Comparing methods with experiment: volume

C3H4N4O2 (P21/c)
- calculated, r²SCAN+rVV10: 9.42 Å³/atom
- measured: 9.93 Å³/atom (100 K, diffraction)

CaBi2 (Cmcm)
- calculated, DFT-HSE06: 30.92 Å³/atom
- calculated, DFT (LDA): 28.78 Å³/atom
- calculated, B3LYP: 33.11 Å³/atom
- calculated, DFT-PBEsol: 29.85 Å³/atom
- calculated, BLYP: 33.89 Å³/atom
- calculated, PBE0: 30.96 Å³/atom
- calculated, DFT-PBE: 31.5 Å³/atom
- calculated, DFT-r2SCAN: 31.21 Å³/atom
- measured: 30.82 Å³/atom (diffraction)

C5H7N3 (P212121)
- calculated, r²SCAN+rVV10: 8.21 Å³/atom
- measured: 8.60 Å³/atom (120 K, diffraction)

half-Heusler MnPdSb
- calculated, SevenNet-l3i5 (machine-learned potential): 20.32 Å³/atom
- calculated, DFT-r2SCAN: 19.92 Å³/atom
- calculated, DFT (LDA): 18.46 Å³/atom
- calculated, DFT-PBEsol: 19.12 Å³/atom
- calculated, DFT-PBE: 20.04 Å³/atom
- calculated, WC: 19.27 Å³/atom
- calculated, r²SCAN+rVV10: 19.66 Å³/atom
- calculated, CHGNet 0.3.0 (machine-learned potential): 20.39 Å³/atom
- measured: 20.16 Å³/atom (diffraction)